Simulation summary

compound; space group; case; lab value; method; remark; computed lowest direct bandgap [eV]
rhombohedral TlYS₂; R3̄m; constrained to the TlBiS₂ lattice; -; r²SCAN; -; 2.747
trigonal ordered Ga₀.₅Al₀.₅N; P3m1; under biaxial strain of +2% in the (0001) plane; -; GW (G₀W₀@PBE); -; 4.022
tetragonal TiWO₅; I4mm; P = 4 GPa; -; DFT-LDA; -; 0.685
InGaN2; P3m1; -; In0.5Ga0.5N (alloy, wurtzite, P63mc): band gap = 1.75 eV (film, 295 K, optical absorption); GGA-PBE; -; 0.408
tetragonal magnesium titanium trioxide (MgTiO₃); P4mm; -; MgTiO3 (R-3): band gap = 3.7 eV (298 K); HSE; -; 5.015
cubic caesium hexafluoroaluminate; -; uniaxial strain ε = -1% along [111]; -; HSE; -; 8.741
monoclinic AlTaCl₈; P2; -; -; PBEsol0; -; 4.648
monoclinic ordered Cd₀.₆₂₅Hg₀.₃₇₅Te; Cm; -; -; SCAN; doubtful: the gap is so narrow that the bands may be crossed or inverted; 0.067